Computed values

crystal	symmetry	system	method	remark	result	lab value
monoclinic Li2MnZrSe4	P2/m	spins alternating (001) planes	SOGGA	-	magnetic moment 0.00 μB/atom	-
Ca2Ag8BiSb	P-4m2	+2.25% shear strain between [100] and [001]	HSE	-	calculated band-gap energy 0.00 eV	-
tetragonal Zr2Co2GeSb	I-42d	-	MACE-MPA-0 (machine-learned potential)	-	bulk modulus B 150 GPa	-
Li7Cu	Pmmm	-	GGA-PBEsol	without LO-TO splitting	highest-frequency Γ mode without LO–TO splitting 390 cm⁻¹	-
hexagonal LiO	P63/mmc	-0.75% uniaxial strain along [1-100]	DD-r2SCANH	-	calculated minimum vertical band gap 6.601 eV; median photon energy of the optical transitions 15.23 eV	unstrained LiO (P63/mmc): optical gap = 3.0 eV (powder, 295 K, UV/Vis diffuse reflectance)
tetragonal Ta2Co	I4/mcm	-3% uniaxial strain along [110]	EAM (force field)	-	strain energy 8.364 meV/atom; applied uniaxial stress (σ > 0 for tension) -5.439 GPa	-
monoclinic C14H20CuF12N2O2	P2/c	-	DD-RSH-CAM	-	calculated band-gap energy 9.42 eV	-
B1 VC	-	-	MS1	-	DOS near E_F (about ±0.2 eV) 0.536 states/eV per atom; ⟨v_F⟩ 4.954 10⁵ m/s	-
orthorhombic Mg2FeO4	Cmmm	spins parallel	GGA-PBEsol	-	magnetic moment 0.29 μB/atom	-
tetragonal Sr2PtCd3Ga4	P-4m2	on the lattice of Sr2PtZn3Ga4	HSE	-	calculated band-gap energy 0.00 eV	-
tetragonal Cu2GaAlS4	I-4	-	MACE-MPA-0 (machine-learned potential)	-	cell volume per atom 19.0 Å3/atom	-
Sr2CoReO6	I4/m	-	r²SCAN	doubtful	magnetic moment 0.20 μB/atom	-
tetragonal ordered Sn0.5Ge0.5Se	P4/mmm	-	GGA-PBEsol	-	VRH shear modulus G 38.55 GPa; polycrystalline Young's modulus (Hill) 95.30 GPa; second-order elastic constant C11 109.4 GPa; second-order elastic constant C12 61.84 GPa; second-order elastic constant C13 8.75 GPa; second-order elastic constant C33 163.7 GPa	-
orthorhombic Co13Fe3	Amm2	-	r²SCAN	-	magnetic moment 1.95 μB/atom	-
1T-NbTe2	-	-0.8% uniaxial strain along [11-20]	r2SCAN+D3(BJ)	-	cell volume per atom 26.8 Å3/atom	unstrained NbTe2 (C2/m): volume = 26.20 Å³/atom (diffraction)
V6ReMn	Cmmm	-	r2SCAN+rVV10	-	DOS near E_F (about ±0.2 eV) 0.794 states/eV per atom	-
trigonal Ta2TiGe3C6	P3m1	-	r²SCAN	-	DOS near E_F (about ±0.4 eV) 0.282 states/eV per atom; VRH shear modulus G 89.13 GPa; polycrystalline Young's modulus (Hill) 230.5 GPa; second-order elastic constant C11 347.4 GPa; second-order elastic constant C12 111.2 GPa; second-order elastic constant C13 101.5 GPa	-
rhombohedral Sr2CuO2I	R-3m	-1.6% biaxial strain in the (0001) plane	HSE	-	calculated minimum vertical band gap 4.201 eV; strain energy 4.092 meV/atom; average in-plane normal stress (+ tensile, − compressive) -1.722 GPa	-
trigonal PbCdTe2	P3m1	-	GGA-PBEsol	-	ΔE_f -0.22 eV per atom	-
orthorhombic Hf2NbSb	Ama2	-	LAK	-	DOS near E_F (about ±0.2 eV) 1.028 states/eV per atom	-
rhombohedral Ag6SeO6	R-3	+1% biaxial strain in the (11-20) plane	HSE	-	calculated minimum vertical band gap 1.356 eV; strain energy 0.429 meV/atom; average in-plane normal stress (+ tensile, − compressive) 0.647 GPa	-
triclinic Ge2SnSi3C6	P1	-	r²SCAN	-	cell volume per atom 12.2 Å3/atom	-
trigonal TiVHf2S8	P-3m1	-	rVV10	-	calculated band-gap energy 0.00 eV	-
tetragonal SmPt2Zn2	P4/mmm	+0.8% biaxial strain in the (110) plane	mTASK	-	DOS near E_F (about ±0.2 eV) 1.247 states/eV per atom; degree of spin polarisation around E_F 79.21 %	-